DFT results

GW (G₀W₀@r2SCAN) run on Cd2 Hg1 Mg3 Te6 (Cm), neutral vacancy on the Te sublattice (site 5 of 6), periodic cell with 36 atoms finished: calculated widest band gap in the vicinity of the Fermi level = 2.306 eV, calculated HOMO-LUMO energy gap ΔE_HL = 2.306 eV
r2SCAN+D4 run on ordered Ba0.8Sr0.2Te (R-3m) finished: calculated widest band gap in the vicinity of the Fermi level = 1.972 eV, calculated HOMO-LUMO energy gap ΔE_HL = 1.972 eV
r2SCAN+rVV10 run on Mg2GeO4 (magnesium orthogermanate) (Fd-3m), Cd on the Mg site, 1 in every 16 substituted finished: calculated widest band gap in the vicinity of the Fermi level = 3.568 eV, calculated HOMO-LUMO energy gap ΔE_HL = 3.568 eV; vs observed: Mg2GeO4 (spinel, Fd-3m): optical gap = 5.1 eV (film, spectroscopic ellipsometry)
HSE06 run on Pb3CdS2Te2 (Pm) finished: calculated widest band gap in the vicinity of the Fermi level = 0.822 eV, calculated HOMO-LUMO energy gap ΔE_HL = 0.822 eV
LDA run on Br2 O1 Sr2 (Ibam) finished: calculated widest band gap in the vicinity of the Fermi level = 3.164 eV, calculated HOMO-LUMO energy gap ΔE_HL = 3.164 eV
HSE06 run on H1 K2 Rb1 Te1 (P4/mmm), Se on the Te site, 1 in every 8 substituted finished: calculated widest band gap in the vicinity of the Fermi level = 3.474 eV, calculated HOMO-LUMO energy gap ΔE_HL = 3.474 eV
PBEsol run on Mg1 Ni2 Sb2 Ti1 (I-42d) (remark: doubtful: it relaxed to a cell whose proportions differ from the given one's by over 8%) finished: calculated widest band gap in the vicinity of the Fermi level = 0.368 eV, calculated HOMO-LUMO energy gap ΔE_HL = 0.368 eV; vs observed: Mg1 Ni2 Sb2 Ti1 (alloy, F-43m): band gap = 0.22 eV (thermal activation of electrical conductivity)
HSE06 run on RuAl2 (I4/mmm), Pd substituting for Ru, 1 in 16 finished: calculated widest band gap in the vicinity of the Fermi level = 0.369 eV, calculated HOMO-LUMO energy gap ΔE_HL = 0.369 eV; vs observed: undoped RuAl2 (Fddd): band gap = 0.3 eV (polycrystal, 95% dense, Arrhenius fit of resistivity above 500 K)